{"formula": "AsTe2", "sg": "C2", "xc": "rev-vdW-DF2", "density ρ [g/cc]": 6.11, "decomposition energy ΔEd (compound minus competing phases) [meV atom⁻¹]": 49, "density of states at the Fermi level [per eV per atom]": 0.30}
{"formula": "tetragonal Zr4NbC4", "sg": "#87", "xc": "r2SCAN meta-GGA", "theoretical energy band gap [eV]": 0.00}
{"formula": "tetragonal Nd2NiSb4", "sg": "#115", "xc": "the Hubbard-I limit (on PBEsol, with multiplets scaled to measurement)", "Hubbard-I f-ion valence": 3, "Hubbard-I excitation energy for fⁿ → fⁿ⁺¹ + valence-band hole [eV]": 2.4}
{"formula": "Mg3Ga2P4", "sg": "C2/c", "case": "(100) surface", "xc": "r2SCAN+rVV10", "E_vac − E_VBM [eV]": 4.33}